Simulation summary

According to MACE-MPA-0 (machine-learned potential), K₂BeO₂ [I4/mmm] has a ΔE_f of -1.87 eV atom⁻¹.
According to HSE06 hybrid DFT, Mg3HgS3Se [Cm] has a calculated minimum direct band gap of 2.515 eV and a hole effective mass (harmonic mean over directions) of 0.767 m_0.
According to r2SCAN meta-GGA, ZrSiO4 [Pnc2] (on the lattice of TiSiO4) has an average nearest-neighbor distance ⟨d_NN⟩ of 1.717 Å and an average nearest-neighbor distance at the 6-coordinate Zr site of 2.039 Å.
At the HSE06 hybrid DFT level, PdPtNi2GeSi [P4mm] (-2.4% uniaxial strain along [110], other dimensions held) shows a calculated energy band gap of 0.00 eV.
At the HISS level, MgHfIrRh [F4̄3m] shows a volume of 15.7 Å³/atom.
According to PBEsol+D3, CaClI [C2/m] has a bulk modulus B of 19 GPa.
According to HSE06 hybrid DFT, Ra₂Mg₄Se₅S [C2] has a calculated energy band gap of 2.69 eV.
At the PET-OMat-S (machine-learned potential) level, AcTlSe₂ [R3̄m] shows a ΔE_f of -1.45 eV atom⁻¹.
According to DFT (PBEsol), CsKSe [P4₂/mmc] has a θ_D^el of 120.5 K.
At the DFT-LDA level, NbTiMn4 [F-43m] (on the lattice of HfTiMn4) shows a total magnetic moment per atom of 0.00 Bohr magnetons per atom.
At the r2SCAN meta-GGA level, SrAg5 [F-43m] shows a volume of 20.9 Å³/atom. Experiment gives SrAg5 (P6/mmm) a volume of 21.47 Å³/atom (diffraction).
At the GAM level, BaSr₂NiS₂O₂ [P1] (remark: doubtful: it includes the strain energy of another functional's geometry) shows a ΔH_mix relative to BaSr₂NiO₄ (C2/c) and BaSr₂NiS₄ (C2/c) of 41.70 meV atom⁻¹.